First-principles data

PBE+D3(BJ) predicts that MoReS3Te (space group P3m1) has a lattice constant a of 3.173 angstrom, a cell parameter along the c axis of 12.66 angstrom, a D_calc of 7.607 g/cc and a mean nearest-neighbour (NN) spacing of 2.453 angstrom. DFT-PBE predicts that AlCu (space group Cmmm) has an atomic volume of 14.0 Å^3/atom. Experimentally, AlCu (C2/m) has a volume of 14.03 Å³/atom (diffraction). DFT-r2SCAN gives the magnesium zinc sulfide Mg5Zn2S7 (space group Immm) a calculated bandgap energy of 1.35 eV. MACE-MPA-0 (machine-learned potential) predicts that the potassium bismuth niobium oxide K2BiNbO6 (space group Fm-3m) has a minimum optical phonon frequency ω_min at the Γ point (imaginary modes negative) of 86.14 1/cm.